Computed values

Compound	Symmetry	Case	Theory	Remark	Result	experiment
YGe2NbO8	#82	neutral O_i defect, 24-atom cell	HSE06@PBE	-	calculated widest gap near the Fermi level 4.711 eV; calculated gap between filled and empty levels 4.711 eV	-
silver pertechnetate	#88	-	HSE06	-	calculated widest gap near the Fermi level 2.177 eV; calculated gap between filled and empty levels 2.177 eV	-
6H-carborundum	#186	Bi_Si defect (site 3 of 3), 1 in 24	PBE+D3(BJ)	-	calculated widest gap near the Fermi level 1.831 eV; calculated gap between filled and empty levels 0.000 eV	undoped SiC (6H, P63mc): band gap 3.0 eV (UV-Vis-NIR transmission)
Ge2SiN4	#9	neutral Ge_Si defect, 28-atom cell	HSE06@PBE	-	calculated widest gap near the Fermi level 4.064 eV; calculated gap between filled and empty levels 4.064 eV	-
cuprous tetrachloroaluminate	#112	neutral Cu_i defect, 24-atom cell	PBE0	doubtful: the run may have ended in a false, metastable or unconverged electronic or spin state	calculated widest gap near the Fermi level 1.904 eV; calculated gap between filled and empty levels 0.000 eV; net spin moment of the cell 0.500 μB; largest spin moment on one atom 0.079 μB	undoped CuAlCl4 (P-42c): optical gap 4.39 eV (powder, diffuse reflectance)
NaPt2Se3	#186	neutral V_Pt defect (4-fold site), 24-atom cell	PBE0	-	calculated widest gap near the Fermi level 0.919 eV; calculated gap between filled and empty levels 0.919 eV	-
ordered LiTa0.5Nb0.5O3	#38	neutral V_O defect (next to 2 Li and 1 Ta), 30-atom cell	GGA-PBE	-	calculated widest gap near the Fermi level 2.315 eV; calculated gap between filled and empty levels 1.079 eV	-
VCoNiSi3	R3m	-	GGA-PBE	-	calculated widest gap near the Fermi level 0.410 eV; calculated gap between filled and empty levels 0.410 eV	-
copper tantalum selenide	#215	-	HSE06	-	calculated widest gap near the Fermi level 2.429 eV; calculated gap between filled and empty levels 2.429 eV	optical gap 2.35 eV (at an unstated temperature, by optical absorption)
YSi2NbO8	#82	-	HSE06	-	calculated widest gap near the Fermi level 4.213 eV; calculated gap between filled and empty levels 4.213 eV	-
Cd3Hg3SSe5	P3m1	neutral S-on-Hg antisite (site 2 of 3), 36-atom cell	PBE0	-	calculated widest gap near the Fermi level 1.698 eV; calculated gap between filled and empty levels 1.698 eV	-
rutile germanium(IV) oxide	-	-	HSE06@PBE	-	calculated widest gap near the Fermi level 2.969 eV; calculated gap between filled and empty levels 2.969 eV	band gap 4.68 eV (rutile)